Computed values

ordered GeS1.4Se0.6 [P3m1] | PBE+D3(BJ) | a: 3.465 Å | c-axis lattice parameter: 29.19 Å
MnSi2 [I4/mcm] | GGA-PBE | a: 5.683 Å | c-axis lattice parameter: 4.660 Å
vacancy-ordered double perovskite Cl6Cs2Sn | GGA-PBEsol | a: 10.35 Å; vs lab value: a = 10.382 Å
MoTe2, sheet | GGA-PBEsol | a: 3.483 Å | mean nearest-neighbour (NN) spacing: 2.700 Å | thickness d from the bottommost to the topmost atom: 3.605 Å | avg. distance from Te to its 3 NNs: 2.700 Å
Al2O3, (100) film, about 12 Å thick | GGA-PBEsol | a: 2.923 Å | lattice parameter b: 5.641 Å | mean nearest-neighbour (NN) spacing: 1.791 Å | thickness d from the bottommost to the topmost atom: 9.610 Å
F3In [R-3c], gallium at the indium position (GaIn), 1 in 8 | GGA-PBE | a: 5.470 Å | c-axis lattice parameter: 14.47 Å | ⟨d_NN⟩ (dopant site, 6-fold coordination): 1.942 Å | relative change in mean atomic volume: -3.648 %
Ge2Pt [Pnnm], under +1% of biaxial strain in the (100) plane | GGA-PBE | a: 5.768 Å | lattice parameter b: 6.344 Å | c-axis lattice parameter: 3.009 Å; vs lab value: Ge2Pt (Pnnm): a = 5.779, b = 6.197, c = 2.914 Å (diffraction, on the paper's own axes)
C2TlV [R3m] | GGA-PBE | a: 3.473 Å | c-axis lattice parameter: 16.96 Å | density: 7.852 g/cc | mean nearest-neighbour (NN) spacing: 1.978 Å | minimum distance between any two atoms: 1.789 Å
La2O9Si3 [P63/m], aluminum at the silicon position (AlSi), 1 in 6 | LDA | a: 6.655 Å | c-axis lattice parameter: 10.07 Å | ⟨d_NN⟩ (dopant site, 4-fold coordination): 1.752 Å | relative change in mean atomic volume: -0.405 %
Al2CoRu [Fm-3m], copper at the ruthenium position (CuRu), 1 in 8 | GGA-PBE | a: 5.866 Å | ⟨d_NN⟩ (dopant site, 8-fold coordination): 2.572 Å | relative change in mean atomic volume: -0.211 %
HfO8TiZr2 [C222] | GGA-PBEsol | a: 5.558 Å | lattice parameter b: 10.39 Å | c-axis lattice parameter: 5.565 Å
AgCl5Li4 [I4/mmm], selenium at the chlorine position (SeCl) (next to 1 Ag and 5 Li), 10% Se | GGA-PBE | a: 3.754 Å | c-axis lattice parameter: 26.56 Å | ⟨d_NN⟩ (dopant site, 6-fold coordination): 2.694 Å | relative change in mean atomic volume: 0.545 %
CNTi2 [R-3m], oxygen at the carbon position (OC), 1 in 7 | LDA | a: 2.981 Å | c-axis lattice parameter: 14.62 Å | ⟨d_NN⟩ (dopant site, 6-fold coordination): 2.169 Å | relative change in mean atomic volume: -0.272 %
AlInO3 [P63/mmc] | GGA-PBEsol | a: 3.254 Å | c-axis lattice parameter: 11.90 Å
ordered Ga0.5Al0.5P [Cm], nickel at the aluminum position (NiAl) (site 1 of 2), under +0.8% of biaxial strain in the (001) plane ({311} on the underlying cubic axes), 25% Ni | GGA-PBEsol | a: 12.89 Å | lattice parameter b: 3.891 Å | c-axis lattice parameter: 6.513 Å | ⟨d_NN⟩ (dopant site, 4-fold coordination): 2.207 Å | relative change in mean atomic volume: -2.280 %
Sn2GeSi [Cm] | GGA-PBEsol | a: 5.993 Å | lattice parameter b: 5.496 Å | c-axis lattice parameter: 5.984 Å | density: 6.425 g/cc | mean nearest-neighbour (NN) spacing: 2.645 Å | β angle of the conventional unit cell: 117.5 °
ordered AlP0.25As0.75 [Pmm2] | r²SCAN | a: 3.977 Å | lattice parameter b: 7.959 Å | c-axis lattice parameter: 5.620 Å
B20 CoGe, palladium at the cobalt position (PdCo), 1 in 16 | GGA-PBE | a: 4.666 Å | ⟨d_NN⟩ (dopant site, 13-fold coordination): 2.720 Å | relative change in mean atomic volume: 1.766 %
ordered AlTe0.5Se0.5, bismuth at the selenium position (BiSe) in a sheet, 1 in 12 | GGA-PBE | a: 3.980 Å | thickness d from the bottommost to the topmost atom: 5.222 Å | ⟨d_NN⟩ (dopant site, 3-fold coordination): 2.748 Å | per-atom area change ΔA/A_0: 1.580 %
Ti2SSe2Te [P3m1] | rev-vdW-DF2 | a: 3.479 Å | c-axis lattice parameter: 12.88 Å
ordered MgS0.5Se0.5 [P3m1], phosphorus at the selenium position (PSe) (site 1 of 2), 1 in 8 | GGA-PBE | a: 4.114 Å | c-axis lattice parameter: 13.56 Å | ⟨d_NN⟩ (dopant site, 4-fold coordination): 2.537 Å | relative change in mean atomic volume: -0.302 %
LaGaTe3 [P3m1] | PBE+D3(BJ) | a: 4.412 Å | c-axis lattice parameter: 10.23 Å
ordered InSe0.5S0.5, arsenic at the selenium position (AsSe) in a sheet, 1 in 8 | GGA-PBEsol | a: 3.945 Å | lattice parameter b: 6.828 Å | thickness d from the bottommost to the topmost atom: 5.441 Å | ⟨d_NN⟩ (dopant site, 3-fold coordination): 2.581 Å | per-atom area change ΔA/A_0: 1.274 %
CoNiSi4 [Pmmn] | GGA-PBEsol | a: 3.765 Å | lattice parameter b: 5.340 Å | c-axis lattice parameter: 7.541 Å | density: 5.038 g/cc | mean nearest-neighbour (NN) spacing: 2.290 Å | minimum distance between any two atoms: 2.275 Å
Ge3Si11 [R3m], gallium at the silicon position (GaSi) (site 1 of 11), 1 in 33 | GGA-PBEsol | a: 3.891 Å | c-axis lattice parameter: 66.50 Å | ⟨d_NN⟩ (dopant site, 4-fold coordination): 2.404 Å | relative change in mean atomic volume: 0.405 %
ZnCdO2, (110) film, about 9 Å thick ({100} on the underlying cubic axes) | GGA-PBE | a: 4.586 Å | lattice parameter b: 4.604 Å | mean nearest-neighbour (NN) spacing: 2.192 Å | thickness d from the bottommost to the topmost atom: 7.056 Å
B2 MgLa [Pm-3m] | GGA-PBE | a: 3.963 Å | density: 4.353 g/cc | mean nearest-neighbour (NN) spacing: 3.432 Å | minimum distance between any two atoms: 3.432 Å; vs lab value: a = 3.98 Å (B2)
S2Se4Sn3 [P-3m1], iodine at the selenium position (ISe) (site 1 of 2), 1 in 16 | r2SCAN+D3(BJ) | a: 3.786 Å | c-axis lattice parameter: 18.68 Å | ⟨d_NN⟩ (dopant site, 3-fold coordination): 3.039 Å | relative change in mean atomic volume: 1.914 %
BiGeSbTe4, sheet | GGA-PBE | a: 4.324 Å | thickness d from the bottommost to the topmost atom: 10.96 Å
AsGa4PSb2 [P1] | r²SCAN | a: 4.137 Å | lattice parameter b: 7.167 Å | c-axis lattice parameter: 7.179 Å
GeSi13 [R3m], As substituting for Si (site 5 of 13), 1 in 39 | GGA-PBE | a: 3.889 Å | c-axis lattice parameter: 66.55 Å | ⟨d_NN⟩ (dopant site, 4-fold coordination): 2.456 Å | relative change in mean atomic volume: 0.113 %
Li4Nb3Ti [R-3m], copper at the lithium position (CuLi) (site 1 of 2), under -1% of biaxial strain in the (111) plane, 1 in 16 | GGA-PBEsol | a: 8.666 Å | c-axis lattice parameter: 5.384 Å | ⟨d_NN⟩ (dopant site, 8-fold coordination): 2.678 Å | relative change in mean atomic volume: -0.262 %